[DFT-r2SCAN] calcium orthostannate (Pbam): computed band gap = 3.52 eV [lab value: band gap = 5.05 eV]
[SCAN] ScLuAl2O6 (scandium lutetium aluminum oxide) (P21/c): mean electron mass = 0.52 electron masses
[PET-OMat-S (machine-learned potential)] intermetallic V3Re (P4/mmm): volume = 13.7 Å³ per atom
[DFT-PBE] Li2PNO2 (Cmc21): mean electron mass = 0.59 electron masses
[revPBE] Cd1 Hg1 S1 Se1 (R3m), biaxial ε_∥ = -2%, (0001) plane (remark: doubtful: the gap is so narrow that the bands may be crossed or inverted): computed smallest direct gap = 0.098 eV
[LDA (VWN)] SnSe (Cmcm): computed band gap = 0.43 eV [lab value: SnSe (orthorhombic distorted rocksalt): band gap = 0.9 eV]
[DFT-PBEsol] ZnCdNi4O8 (zinc cadmium nickel oxide) (F-43m): energy of formation = -0.97 eV per atom
[DFT-r2SCAN] Mo1 Se1 Te1, isolated sheet: energy of formation = -0.28 eV per atom
[WC] Si2GeSb4 (P21/m): density of states within about 0.4 eV of the Fermi level = 0.354 states/eV per atom
[MACE-MPA-0 (machine-learned potential)] orthorhombic NaO4Cl (Cmcm): volume = 14.6 Å³ per atom [lab value: volume = 13.58 Å³/atom (diffraction)]
[DFT-r2SCAN] Mn2 O7 Sb2 Sr1 (R32): net moment = 0.67 μB per atom
[DFT-PBE] Sr2TaSnO6 (strontium tantalum tin oxide) (P4/mmm): volume = 14.3 Å³ per atom